## Ca2PbSnTe4 (R-3m)
r2SCAN+rVV10 results
mass density: 5.79 g/cm^3
energy relative to the most stable decomposition products: 39 meV per atom
cohesive energy: 3.74 eV atom⁻¹

## Cu2Dy3La3S14Si2 (P3, No. 143)
r2SCAN+rVV10 results
E_f: -1.85 eV atom⁻¹

## AgGaP2S6 (Pbca, No. 61)
r2SCAN+rVV10 results
E_f: -0.42 eV atom⁻¹

## IrO6Sr3 (P2_1/c, No. 14)
r2SCAN+rVV10 results
mass density: 6.30 g/cm^3
energy relative to the most stable decomposition products: 19 meV per atom
cohesive energy: 5.40 eV atom⁻¹

## B4GaW4 (Immm, No. 71)
DFT-PBEsol results
E_f: -0.28 eV atom⁻¹

## AlTe (C2/m, No. 12)
r2SCAN+rVV10 results
magnetic moment per atom: 0.00 μB/atom

## GeMn2S4 (I-4, No. 82)
DFT-r2SCAN results
volume: 21.9 A^3/atom
measured: GeMn2S4 (Pnma): volume = 20.55 Å³/atom (diffraction)

## HfN2Pb2Sc2 (P-3m1, No. 164)
r2SCANh results
volume: 18.1 A^3/atom

## C3Nb4 (R-3m, No. 166), no spin
DFT-r2SCAN results
volume: 12.5 A^3/atom

## ordered Y2Mg0.25Cd0.75Se4 (P-4m2, No. 115)
r2SCAN+rVV10 results
G: 19 GPa
modulus of elasticity in tension: 52 GPa

## Y4C7 (P21/c)
DFT-r2SCAN results
compression modulus: 118 GPa

## ordered Ba0.5Ca0.5WO4 (C2/m, No. 12)
DFT-HSE06 results
calculated minimum direct band gap: 6.51 eV
mass density: 4.82 g/cm^3
energy relative to the most stable decomposition products: 39 meV per atom

## HHg2Rh4Zn3 (I4/mmm, No. 139)
DFT-PBEsol results
volume: 13.7 A^3/atom

## AlLi2Ta (F-43m, No. 216)
DFT-r2SCAN results
calculated bandgap: 0.00 eV

## NaSb2Ta7W10 (P4/mmm, No. 123)
DFT-r2SCAN results
volume: 17.8 A^3/atom

## O48RuTi23 (Cm, No. 8)
r2SCAN+U results
remark: the magnetic order is undecided
magnetic moment per atom: 0.03 μB/atom

## β-Li3N
DFT-HSE06 results
E_f: -0.37 eV atom⁻¹
measured: Li3N (P6/mmm): formation enthalpy = -164.56 kJ/mol, or -0.42639 eV/atom (298 K)

## Dy4O5S (P-3m1, No. 164)
G0W0@r2SCAN results
remark: 4f levels left out
calculated minimum direct gap minus fundamental gap from G0W0, excluding exciton binding: 0.12 eV

## BrLa4O2Os2SbSi2 (P4/nmm, No. 129)
r2SCAN+rVV10 results
G: 40 GPa
modulus of elasticity in tension: 102 GPa

## B24Ba3La (Im-3m, No. 229)
DFT-r2SCAN results
mass density: 4.43 g/cm^3
energy relative to the most stable decomposition products: 1 meV per atom
cohesive energy: 6.20 eV atom⁻¹
density of states at the Fermi energy: 0.05 per eV per atom

## BaNiO2 (Pnma, No. 62), (110) facet, no spin
r2SCAN+rVV10 results
ionization energy: 1.52 eV

## Pt4CuAl (Cmmm)
DFT-PBEsol results
compression modulus: 243 GPa

## Ca3GeS4Y2 (C2/m, No. 12)
DFT-HSE06 results
calculated bandgap: 0.00 eV

## As4B5P (R3m, No. 160)
HSE06+D3 results
volume: 12.8 A^3/atom

## AlCo2Fe (P4/mmm, No. 123)
DFT-r2SCAN results
largest local moment: 3.00 μB
saturation magnetization: 1.32 T
absolute spin polarisation at the Fermi level: 55 %
energy of the lowest non-ferromagnetic order relative to the ferromagnetic state: 5 meV per magnetic atom
measured: AlCo2Fe (Fm-3m): saturation magnetisation = 1.23 T (bulk); CoFe0.5Al0.5 (Pm-3m): ordered moment = 2.68 μB (film, 10 nm, for Fe, 300 K, XMCD sum rules)

## TlGaO2(OH)F·H2O (Cmc2_1, No. 36)
HSE06+D3 results
volume: 10.0 A^3/atom

## monoclinic AgS2Sb (C2/c, No. 15)
r2SCAN+rVV10 results
G: 12 GPa
modulus of elasticity in tension: 31 GPa

## InLiMg14S14Se2 (P4/mmm, No. 123)
DFT-HSE06 results
volume: 18.0 A^3/atom

## delafossite CuO2Y (R-3m, No. 166)
DFT-r2SCAN results
hole self-trapping energy: 0.16 eV
self-trapped hole level depth: 0.62 eV

## Al5Cr2V5O18 (P-1)
r2SCANh results
calculated minimum direct band gap: 1.91 eV
mass density: 4.65 g/cm^3
energy relative to the most stable decomposition products: 24 meV per atom

## AgBiS2 (C2/c, No. 15)
r2SCAN+rVV10 results
E_f: -0.33 eV atom⁻¹
measured: AgBiS2 (phase not stated): formation enthalpy = -118.6 kJ/mol (298 K, EMF)

## InTe (R-3m)
r2SCAN+rVV10 results
compression modulus: 23 GPa
measured: InTe (I4/mcm): bulk modulus = 28.7 GPa (high-pressure diffraction)